First-principles data

When ZrPt₈ intermetallic (I4/mmm, tetragonal) is calculated with PET-OMat-S (machine-learned potential), the V/N is 16.0 Å3/atom.
When NbRh₅ intermetallic (Cmmm, orthorhombic) (+1.2% biaxial strain parallel to (001)) is calculated with r²SCAN+SOC, the V/N is 14.4 Å3/atom.
When Nb2AlC (R-3m) (-1.5% biaxial strain in the (0001) plane) is calculated with GGA-PBEsol, the V/N is 14.3 Å3/atom.
When LiZnSn intermetallic (F4̄3m, cubic) is calculated with TPSS, the V/N is 19.0 Å3/atom.
When OsCu₅ intermetallic (Cmmm, orthorhombic) is calculated with r2SCAN meta-GGA, the V/N is 12.0 Å3/atom.
When MoAl (P4/mmm) is calculated with SCAN, the V/N is 15.1 Å3/atom.
When Ba₂NiCu intermetallic (R3m, rhombohedral) is calculated with GGA-PBEsol, the V/N is 32.1 Å3/atom.
We ran r2SCAN meta-GGA on Tl₃H₂F (I4/mmm, tetragonal) and found that its V/N is 22.2 Å3/atom.
We ran SOGGA on Ge₇C (Amm2, orthorhombic) and found that its V/N is 19.6 Å3/atom.
We ran DFT-LDA on GaAlB2N4 (Pm) (+3% biaxial strain in the (010) plane) and found that its V/N is 8.4 Å3/atom.
When NbZrAg intermetallic (I4mm, tetragonal) is calculated with r2SCAN meta-GGA, the V/N is 19.2 Å3/atom.
We ran HSE03 on magnesium ruthenium lead oxide (MgRuPb₂O₆) (C2/m, monoclinic) (remark: doubtful) and found that its V/N is 12.2 Å3/atom.
When ordered Si₀.₅Ge₀.₃₇₅Sn₀.₁₂₅ (Cm, monoclinic) (-1% biaxial strain parallel to (001)) is calculated with r2SCAN meta-GGA, the V/N is 23.1 Å3/atom.
When NbPO5 (P4/nmm) (+1.6% biaxial strain in the (100) plane) is calculated with HSE06 hybrid DFT, the V/N is 12.6 Å3/atom. Measurements on unstrained NbPO5 (P4/n) find a volume of 11.97 Å³/atom (298 K, diffraction).
When Ru5Ni (P-6m2) (at 20 GPa) is calculated with HSE06 hybrid DFT, the V/N is 12.2 Å3/atom.
When H₄GeNCl₃ (R3, rhombohedral) (P = 1 GPa) is calculated with DFT-LDA, the V/N is 15.0 Å3/atom.
When VRh3 (Pm-3m) (+2.4% uniaxial strain along [001]) is calculated with HSE06 hybrid DFT, the V/N is 13.3 Å3/atom. In the lab, unstrained VRh3 (Pm-3m) shows a volume of 13.55 Å³/atom (diffraction).
We ran rigid-ion Morse (force field) on SrO (P63/mmc) and found that its V/N is 17.2 Å3/atom. When SrO (Fm-3m) is measured, the volume is 17.18 Å³/atom (diffraction).
When gold tin bismuth antimonide (Au₃SnBiSb) (Cmcm, orthorhombic) is calculated with HSE06 hybrid DFT, the V/N is 24.1 Å3/atom.
We ran AM05 on Ag₂TlPO₄ (I4̄2m, tetragonal) and found that its V/N is 14.7 Å3/atom.
When lanthanum aluminum tantalum oxide (LaAlTa₂O₈) (Imm2, orthorhombic) is calculated with r²SCAN+D3(BJ), the V/N is 13.1 Å3/atom.
When InGa4P2As3 (R3m) is calculated with HSE06 hybrid DFT, the V/N is 23.0 Å3/atom.
When ZrMoN (P4/nmm) is calculated with optB88-vdW, the V/N is 13.6 Å3/atom.
When scandium gallium aluminum nitride (ScGaAl₂N₄) (P4̄2m, tetragonal) is calculated with r2SCAN meta-GGA, the V/N is 11.6 Å3/atom.
When Ti₃MoCN₃ (R3m, rhombohedral) is calculated with PET-MAD-S 1.6 (machine-learned potential), the V/N is 9.8 Å3/atom.
We ran GGA-PBEsol on ZrAg₅Ga intermetallic (P4/mmm, tetragonal) and found that its V/N is 18.4 Å3/atom.
When scandium indium gallium nitride (ScInGa₂N₄) (R3̄m, rhombohedral) (+2.4% biaxial strain parallel to (0001)) is calculated with PET-OMAD-S (machine-learned potential), the V/N is 11.0 Å3/atom.
When AgInS2O8 (C2/m) is calculated with r2SCAN meta-GGA, the V/N is 13.6 Å3/atom.
We ran PET-OMat-S (machine-learned potential) on potassium yttrium telluride (KYTe₂) (P3̄m1, trigonal) and found that its V/N is 36.6 Å3/atom.
We ran MACE-MPA-0 (machine-learned potential) on Co2NiGe2 (R3m) (at 4 GPa) and found that its V/N is 11.7 Å3/atom.
We ran MACE-MPA-0 (machine-learned potential) on alpha-rhombohedral B and found that its V/N is 7.2 Å3/atom. Experimentally, it has a volume of 7.32 Å³/atom (diffraction).
We ran GGA-PBEsol on thortveitite (Sc₂Si₂O₇) (-1.2% biaxial strain parallel to (001)) and found that its V/N is 11.3 Å3/atom. In the lab, unstrained Sc2Si2O7 (C2/m) shows a volume of 11.47 Å³/atom (diffraction).